Calculated properties

C4Br6 (C2/m) was studied in PBEsol+D3(BJ), where its calculated band gap Eg equals 3.07 eV.
LaInSe2 (R3m) was studied in PET-OMAD-S (machine-learned potential), where its wavenumber of the lowest-lying optical phonon at the Brillouin zone centre (negative if imaginary) equals 45.37 1/cm.
NbAlCo2 (Amm2) (on the lattice of NbIrCo2) was studied in PBEsol, where its mean NN distance equals 2.474 angstrom and its ⟨d⟩ from the Al site to its 12 NNs equals 2.629 angstrom.
Within HSE06, TiTaO4 (P21/c) is found to have a maximum local spin moment of 0.857 μB.
Within LDA, ordered Hf0.25Zr0.25Ti0.5O2 (Cm) (remark: doubtful: it includes the strain energy of another functional's geometry) is found to have a formation energy per atom of -3.59 eV/atom.
Within r²SCAN, barium hexafluoroplumbate (R-3) is found to have a Hill shear modulus of 24.53 GPa, a Young's modulus (Voigt–Reuss–Hill average) of 62.14 GPa, an elastic stiffness constant C11 of 85.16 GPa, an elastic stiffness constant C12 of 25.13 GPa and an elastic stiffness constant C13 of 15.90 GPa.
Zn2ScPN4 (I-4) (on the lattice of Zn2GaPN4) was studied in RS-DDH, where its calculated minimum direct band gap equals 4.469 eV.
RuZrVN2 (R3m) (on the lattice of RuZrNbN2) was studied in PBEsol, where its calculated band gap Eg equals 0.00 eV.
Within r²SCAN, Rb2K2AuBr2Cl (P2/m) is found to have a V/N of 37.9 Å^3/atom.
C5FeO5 (C2/c) was studied in LDA, where its electron band mass equals 3.93 m_0.
Within r²SCAN, Sc2Hg3Sb4 (P-43m) is found to have a unit cell dimension a of 6.599 angstrom, a calculated density of 6.812 g/cm³, a mean NN distance of 2.854 angstrom, a shortest Sc–X distance (X in the first shell) of 2.848 angstrom and a longest Sc bond length in the first coordination shell of 2.866 angstrom.
Within r²SCAN, Ba2YFe3O8 (P4/mmm) (-0.75% biaxial strain in the (100) plane) is found to have a D(E) averaged from about 0.4 eV below to about 0.4 eV above EF of 0.181 states/eV per atom, a spin polarisation near the Fermi level of -49.81 %, a maximum local spin moment of 4.035 μB, a strain energy of 0.347 meV per atom and an average in-plane normal stress (+ tensile, − compressive) of -1.373 GPa. In experiments on unstrained Ba2YFe3O8 (P4/mmm), the ordered moment is 3.8 μB (for Fe, 10 K, neutron diffraction).
Within PBEsol0, SnGeO3 (R-3) (+2% uniaxial strain along [11-20]) is found to have a calculated minimum direct band gap of 4.503 eV.
Ta8Co (I4/mmm) was studied in EAM (force field) (remark: without LO-TO splitting), where its highest optical phonon frequency at Γ equals 165 1/cm.
Within LDA, PtGe3Ni2Si3 (Amm2) (at 16 GPa) (remark: doubtful) is found to have a D(E) averaged from about 0.2 eV below to about 0.2 eV above EF of 0.366 states/eV per atom.
CdZnTe2 (P-4m2) was studied in r²SCAN, where its strong-absorption onset (α = 10 μm⁻¹) equals 2.593 eV, its optical reflectance for 589 nm light equals 27.36 %, its index of refraction at 589 nm equals 3.179, its extinction coefficient k at 589 nm equals 0.205, its index of refraction at 193 nm equals 1.540 and its extinction coefficient k at 193 nm equals 2.396.
Within SCAN+rVV10, Pd4AgAu2 (C2) (C2 order) (remark: doubtful: it includes the strain energy of another functional's geometry) is found to have a formation energy per atom of -0.08 eV/atom.
HfPdAg (I4mm) was studied in MACE-MPA-0 (machine-learned potential), where its elastic stiffness constant C44 equals 62.35 GPa and its Poisson's ratio from the Hill-averaged bulk and shear moduli equals 0.346.
Cs3MnCl5 (I4/mcm) was studied in HSE06, where its elastic stiffness constant C44 equals 8.52 GPa, its maximum local spin moment equals 4.468 μB, its Poisson's ratio from the Hill-averaged bulk and shear moduli equals 0.268, its vL (polycrystal) equals 2.474 km/s, its transverse sound velocity vt of the polycrystalline aggregate equals 1.394 km/s and its θD^el equals 138.8 K.
SrLa2PbO6 (R-3) was studied in PBEsol, where its elastic stiffness constant C13 equals 35.11 GPa, its elastic stiffness constant C33 equals 112.0 GPa, its elastic stiffness constant C44 equals 32.37 GPa, its Poisson's ratio from the Hill-averaged bulk and shear moduli equals 0.283, its vL (polycrystal) equals 4.557 km/s and its transverse sound velocity vt of the polycrystalline aggregate equals 2.506 km/s.
Within r²SCAN, Zn2Ti2SnO8 (C2/m) is found to have a formation energy per atom of -2.41 eV/atom.
YPt2Sn (P63/mmc) (-1.5% uniaxial strain along [1-100]) was studied in r²SCAN, where its D(E) averaged from about 0.2 eV below to about 0.2 eV above EF equals 0.410 states/eV per atom, its strain energy equals 2.108 meV per atom and its σ_uniaxial (tensile > 0) equals -2.311 GPa.
Within HSE06, CdGa3 (Cmmm) (+2% uniaxial strain along [010]) is found to have a calculated band gap Eg of 0.00 eV.
ZnAl2SiN4 (I-42m) (on the lattice of ZnAl2GeN4) was studied in PBEsol, where its elastic stiffness constant C33 equals 264.6 GPa, its elastic stiffness constant C44 equals 165.3 GPa, its Poisson's ratio from the Hill-averaged bulk and shear moduli equals 0.217, its vL (polycrystal) equals 9.133 km/s, its transverse sound velocity vt of the polycrystalline aggregate equals 5.490 km/s and its θD^el equals 816.0 K.
C4H4N8 (P21/c) was studied in HSE06+BSE, where its lowest direct exciton binding energy equals 1.839 eV and its lowest bright exciton energy equals 2.483 eV.
Ir2ZnAl (P4/mmm) was studied in LDA (remark: doubtful), where its D(E) averaged from about 0.4 eV below to about 0.4 eV above EF equals 0.322 states/eV per atom.
chalcopyrite silver indium diselenide (I-42d) was studied in rMGGAC (remark: doubtful: the run may have ended in a false, metastable or unconverged electronic or spin state), where its calculated minimum direct band gap equals 1.127 eV. As measured, it has a band gap of 1.23 eV (approximate value).
Au2In (C2/m) was studied in MACE-MPA-0 (machine-learned potential), where its bulk modulus B0 equals 83 GPa.
C12H12S4 (P21/c) (at 2 GPa) was studied in LDA, where its V/N equals 8.5 Å^3/atom. When C12H12S4 (P21/c) at ambient pressure is measured, the volume is 10.66 Å³/atom (296 K, diffraction).
Within HLE17, Ca2NbIrO6 (Fm-3m) (remark: doubtful) is found to have a hole effective mass (harmonic mean over directions) of 1.757 m_0.
Cr6FeNi5 (Immm) was studied in MEAM (force field), where its Hill shear modulus equals 90.48 GPa, its Young's modulus (Voigt–Reuss–Hill average) equals 235.5 GPa, its Poisson's ratio from the Hill-averaged bulk and shear moduli equals 0.301, its vL (polycrystal) equals 6.312 km/s, its transverse sound velocity vt of the polycrystalline aggregate equals 3.366 km/s and its θD^el equals 496.6 K.
Within PBEsol, AgSn2Se3 (Immm) (-2% biaxial strain in the (001) plane) is found to have a V/N of 23.2 Å^3/atom.